Calculations on B2 RuTi with r2SCAN yield a magnetic moment per atom of 0.00 μB/atom.
With r2SCAN+rVV10, we obtain for InGeAsO6 (#102) a mass density of 6.46 g cm⁻³, a formation energy ΔEcp relative to the most competing phases of 137 meV/atom and a cohesive energy (E_coh) of 4.61 eV/atom.
Calculations on a neutral O vacancy in Sr2MnTiO6 (P4/mmm) with r2SCAN yield a vacancy-induced change in total magnetic moment of 0.00 μB.
Calculations on tetragonal perovskite TaNaO3 with r2SCAN+rVV10 yield an enthalpy of formation of -2.94 eV/atom. In the lab, TaNaO3 (orthorhombic perovskite, Pnma) shows a formation enthalpy of -2.856 eV/atom (powder, 298 K, oxide melt solution calorimetry with thermochemical cycle).